DFT results

According to SG4, Li2H6S3O in Cm (remark: doubtful: it includes the strain energy of another functional's geometry) has an E$_{mix}$ (ref. LiH$_{3}$O$_{2}$ and LiH$_{3}$S$_{2}$, both C2/m) of 58.26 meV per atom.

At the HSE06 level, the (001) face of Cu$_{6}$NiSc$_{2}$ in C2/m (11.2 Å film) shows a computed bandgap of 0.0 eV.

At the HSE06 level, AgAlS$_{2}$ (silver aluminium sulfide) in P3m1 shows a computed largest spacing between adjacent energy levels near the Fermi level of 2.844 eV and a computed ε(lowest unoccupied) − ε(highest occupied) of 2.844 eV. Experimentally, AgAlS2 (chalcopyrite, I-42d) has a band gap of 3.13 eV.

According to r²SCAN, Ga substituting for Ge (site 3 of 3) in La2Pt3AgGe4 in C222 (1 in 12) has a substitution energy E$_{sub}$ of 0.0 eV.

At the vdW-DF2 level, Ru$_{2}$Co$_{3}$Ir$_{4}$ in Imm2 (remark: doubtful: it includes the strain energy of another functional's geometry) shows an E$_{mix}$ (ref. Ir$_{4}$Co$_{5}$ and Ir$_{4}$Ru$_{5}$, both I4/mmm) of 45.45 meV per atom.

At the r2SCAN+SOC level, Sc3HfZr2Ru3Ir3 in Imm2 shows an enthalpy of formation of -1.0 eV/atom.

According to r²SCAN, the (10$\bar{1}$0) face of 2H delafossite cuprous aluminate (4.9 Å film) has an E$_{vac}$ − E$_{CBM}$ of 3.1 eV.

According to HSE06, a neutral Se vacancy (site 1 of 2) in a sheet of Zr3Se4Te2 (27-atom cell) has a computed largest spacing between adjacent energy levels near the Fermi level of 0.592 eV.

According to PBEsol, the (110) face of Al$_{2}$GeTe in I$\bar{4}$2d (14.8 Å film) has an E$_{vac}$ − E$_{CBM}$ of 4.5 eV.

At the PBEsol level, aluminum replacing silicon in Ag$_{4}$Si in Cc (1 in 6) shows a near-Fermi-level density of states (DOS, window half-width ≈ 0.4 eV) of 0.225 states/eV per atom.

At the PBEsol level, the (110) surface of beta-PtO2 in Pnnm (12.7 Å film) shows a computed bandgap of 0.0 eV. Measurements on PtO2 (P-3m1) find a band gap of 1.3 eV (film, optical).

At the SCAN+rVV10 level, Co$_{4}$Se$_{4}$Br$_{3}$Cl in P1 (remark: doubtful) shows an electron effective mass m* of 0.68 m0.

At the PET-OMat-S (machine-learned potential) level, Ag$_{3}$Au$_{4}$Pd in I4/mmm shows an atomic volume of 17 Å³/atom.

According to HISS, the (10-10) surface of Cu5In in P-62m (7.9 Å film) (remark: doubtful: it includes the strain energy of another functional's geometry) has a surface formation energy of 1.5 J/m².

At the HSE06 level, WSe$_{3}$O$_{12}$ in R$\bar{3}$ (remark: doubtful: it includes the strain energy of another functional's geometry) shows an E$_{mix}$ (ref. WO$_{3}$ and SeO$_{3}$, both R$\bar{3}$c) of 1.216 meV per atom.

According to PBEsol, the (010) face of FeTlBr$_{3}$ in Pnma (5.7 Å film) has a net magnetic moment μ of 0.8 Bohr magnetons per atom.